Calculated properties

## tetragonal pentatitanium trisilicide (Ti<sub>5</sub>Si<sub>3</sub>) (I4/mcm)
r²SCAN results
volume per atom: 15.2 Å³ per atom
measured: Ti5Si3 (P63/mcm): volume 15.57 Å³/atom (diffraction)

## tetragonal HfMn<sub>2</sub>FeCo<sub>4</sub> (P4/mmm)
phonons alone in PBEsol, with the spins held in order, at 300 K results
phonon contribution to the electrical resistivity at 300 K: 14.56 uOhm cm
phonon-limited electron mean free path at 300 K: 18.9 nm

## w-boron arsenide
r2SCAN+rVV10 results
formation energy per atom: -0.10 eV/atom

## rhombohedral Bi<sub>2</sub>SF<sub>4</sub> (R-3m), (10-17) slab
r2SCAN+rVV10 results
surface energy γ: 0.51 J m⁻²

## rhombohedral MgAs<sub>2</sub>Br<sub>2</sub> (R-3m)
HSE06 results
min[E<sub>CB2</sub>(k) − E<sub>CB1</sub>(k)] for k near the CBM (HSE06, up to 5 eV): 1.34 eV

## orthorhombic Ta<sub>2</sub>MoTcNi<sub>2</sub>B<sub>4</sub> (Pmm2)
r²SCAN results
electrical resistivity at 300 K: 49.5 uOhm cm

## Sc4SnSb3 (Pm-3m)
r2SCAN, with independent particles results
imaginary part of the film's refractive index at 365 nm: 2.46
thin-film refractive index (n) at λ = 365 nm: 2.69

## hexagonal ordered W<sub>0.5</sub>Mo<sub>0.5</sub>Se<sub>2</sub> (P-6m2), carriers: holes
full matrix elements in PBEsol, on HSE06's bands results
hole mobility calculated with full matrix elements: 380 cm²/Vs

## orthorhombic aluminum vanadate (AlVO<sub>4</sub>) (Cmcm)
G0W0 with the Bethe-Salpeter equation (from r2SCAN) results
computed E<sub>g</sub>^opt (G0W0+BSE): 4.19 eV
G0W0-BSE energy of the first direct exciton: 4.19 eV
computed E<sub>b</sub> of the optical-gap exciton: 1.36 eV

## NbTeI (P31m)
r2SCAN+rVV10 results
bulk modulus K: 31 GPa

## Ca3Ag4I10 (P-1)
r²SCAN results
volume per atom: 38.5 Å³ per atom

## Ir3Zn2Al (P-3m1)
GGA-PBEsol results
magnetic moment per atom: 0.00 μB per atom

## tetragonal CsVO<sub>2</sub> (I-42d)
r2SCAN+U results
bulk modulus K: 57 GPa

## BaNiO2 (P6/mmm)
r2SCAN+U results
density: 6.10 g/cm^3
signed distance to the hull of all other phases (positive above): 112 meV per atom

## orthorhombic TcNi (Pmma)
r²SCAN results
volume per atom: 12.2 Å³ per atom

## Sb3AsO6 (P-1)
r2SCAN+rVV10 with the gap of HSE06, with independent particles results
imaginary part of the film's refractive index at 193 nm: 1.28
thin-film refractive index (n) at λ = 193 nm: 2.24